ordered VCl0.5I2.5 (#38) by r2SCAN+rVV10 => cell volume per atom 33.5 Å³/atom
Cd1 Cu2 Ge1 S2 Se2 (#5) by DFT-HSE06 => cell volume per atom 21.7 Å³/atom
B2 ruthenium monoaluminide, biaxially strained by +0.8% in the (110) plane by DFT-HSE06 => cell volume per atom 13.3 Å³/atom; vs measured: unstrained RuAl (Pm-3m): volume = 13.39 Å³/atom (diffraction)
K4Li2AlGaP4 (I222), at 4 GPa by PET-MAD-S 1.6 (machine-learned potential) => cell volume per atom 20.7 Å³/atom